Simulation summary

[GFN1-xTB (tight binding)] SiC [Cmmm, #65]: cell volume per atom = 15.3 Å3/atom; vs measured: SiC (24-layer polytype, R3m): volume 10.37 Å³/atom (diffraction)
[r²SCAN] Ag2SnAsSe2S2 [P1, #1], (1+1) SL: cell volume per atom = 22.2 Å3/atom
[r²SCAN] InNbO4 [P21212, #18]: cell volume per atom = 12.1 Å3/atom; vs measured: InNbO4 (P2/c): volume 11.96 Å³/atom (diffraction)
[HSE06] HfFeIrAl [F-43m, #216]: cell volume per atom = 14.4 Å3/atom
[r²SCAN] rock-salt InSb: cell volume per atom = 28.2 Å3/atom; vs measured: InSb (F-43m): volume 34.12 Å³/atom (diffraction)
[r2SCAN+D3(BJ)] VIr2 [C2/m, #12]: cell volume per atom = 13.7 Å3/atom
[BEEF-vdW] LiNbO3-type ZnTiO3: cell volume per atom = 10.8 Å3/atom
[r²SCAN] K2TaNbO6 [R3m, #160], (2+2) SL: cell volume per atom = 12.8 Å3/atom
[r²SCAN] TaFe2Ni2Zn [Imm2, #44], (1+1) SL (remark: doubtful): cell volume per atom = 12.6 Å3/atom
[r²SCAN] TaNbCo6 [P4/mmm, #123], (2+2) SL: cell volume per atom = 11.7 Å3/atom
[r²SCAN] Al2SbAs [P-421m, #113], (2+2) SL: cell volume per atom = 27.3 Å3/atom
[PBEsol] CaBrCl [Cmmm], 1 + 1 superlattice: cell volume per atom = 30.2 Å3/atom
[PET-MAD-S 1.6 (machine-learned potential)] SrAlBi2 [P4/mmm, #123]: cell volume per atom = 29.4 Å3/atom
[r²SCAN] ScCoC2 [Amm2, #38]: cell volume per atom = 10.4 Å3/atom
[PBEsol] CrFeCoRu [Pmm2, #25], (2+2) SL (remark: doubtful): cell volume per atom = 11.3 Å3/atom
[HSE06] hexagonal Cr2N: cell volume per atom = 9.2 Å3/atom; vs measured: volume 9.97 Å³/atom (diffraction)